Simulation summary

Nb2RhGa (Pmmm) | DFT-PBEsol | V/N 15.5 Å^3/atom
HfZrNbN$_3$ (Imm2), (100) in-plane biaxial strain of +2.25% | revPBE | V/N 12.1 Å^3/atom
HfZr$_2$TiO$_8$ (Pmm2) | MACE-MPA-0 (machine-learned potential) | V/N 10.8 Å^3/atom
In5NP3As (Cc), Cc order with 42% unlike pairs | PBE+D3(BJ) | V/N 24.0 Å^3/atom
W2MoO9 (P4/mmm) | DFT-PBEsol | V/N 13.7 Å^3/atom
Ta2O5 (Cmmm), -1.5% biaxial strain in the (001) plane | DFT-PBE | V/N 13.7 Å^3/atom [experimental value: unstrained Ta2O5 (Pmmm): volume = 12.73 Å³/atom (diffraction)]
TiAl2 (Cmmm) | RPBE | V/N 16.2 Å^3/atom [experimental value: volume = 16.09 Å³/atom (diffraction)]
Fe$_2$CoPt$_3$Ni$_2$ (Pmm2) | EAM (force field) | V/N 12.2 Å^3/atom
ordered Ge$_{0.125}$Si$_{0.875}$ (P-4m2), (001) in-plane biaxial strain of -3% | DFT-r2SCAN | V/N 19.6 Å^3/atom
HfWO$_5$ (I4mm) | DFT-PBEsol | V/N 19.2 Å^3/atom
Hf$_2$V$_2$GeSi (P4mm) | DFT-r2SCAN | V/N 16.1 Å^3/atom
ordered Sn$_{0.25}$Si$_{0.25}$Ge$_{0.5}$ (I-42d), (001) in-plane biaxial strain of +3% | GFN1-xTB (tight binding) | V/N 25.8 Å^3/atom
Sr$_4$Co$_2$O$_7$ (Cmce) | PBE+U | V/N 14.3 Å^3/atom
Ge$_2$HfN$_4$ (R3m) | DFT-PBEsol | V/N 11.2 Å^3/atom
ordered Sc$_{0.5}$In$_{0.5}$N (R-3m) | DFT-PBEsol | V/N 12.0 Å^3/atom
cubic Mg$_2$Sn, at 2 GPa | DFT-PBE | V/N 25.2 Å^3/atom [experimental value: Mg2Sn (Fm-3m) at ambient pressure: volume = 25.80 Å³/atom (diffraction)]
VFeSb (F-43m) | DFT-PBE | V/N 16.2 Å^3/atom
ordered InP$_{0.375}$As$_{0.625}$ (Amm2), ordered, space group Amm2, 54% unlike pairs | DFT-r2SCAN | V/N 27.4 Å^3/atom
Pb$_2$ZrTiO$_6$ (P4mm) | DFT-PBEsol | V/N 13.5 Å^3/atom
β-NiAl, at 3 GPa | r²SCAN+rVV10 | V/N 11.5 Å^3/atom [experimental value: NiAl (Pm-3m) at ambient pressure: volume = 11.96 Å³/atom (diffraction)]
AuCuSn$_2$ (P-3m1) | DFT-PBE | V/N 21.5 Å^3/atom
Fe$_8$Co$_7$Ni (P4/mmm) | DFT-PBE | V/N 11.5 Å^3/atom
HfGeSi$_4$N$_8$ (Pm), +2.25% uniaxial deformation along [010] | GFN1-xTB (tight binding) | V/N 12.3 Å^3/atom
Sr$_2$SiN$_2$Cl$_2$ (C2/m) | DFT (LDA) | V/N 21.0 Å^3/atom
AgMgAuSn (F-43m) | DFT-PBE | V/N 20.1 Å^3/atom
BeLa3PS4 (P-43m), +1.2% biaxial strain in the (111) plane | PET-OMAD-S (machine-learned potential) | V/N 25.1 Å^3/atom
SrCaAu$_4$As$_4$ (C2/m) | DFT-PBE | V/N 22.6 Å^3/atom
HfO$_2$ (Pca2$_1$) | DFT-PBE | V/N 11.3 Å^3/atom [experimental value: HfO2 (P21/c): volume = 11.53 Å³/atom (diffraction)]
In2Ga3As5 (R3m) | GFN1-xTB (tight binding) | V/N 24.8 Å^3/atom
HfW$_3$Mo$_2$N$_6$ (P-3m1), at 16 GPa | DFT-PBEsol | V/N 9.7 Å^3/atom
TiSi2O6 (C222), -2.4% biaxial strain in the (100) plane | PET-MAD-S 1.6+D3(BJ) (machine-learned potential) | V/N 15.1 Å^3/atom
ordered InP$_{0.75}$As$_{0.25}$ (R3m) | GFN1-xTB (tight binding) | V/N 26.9 Å^3/atom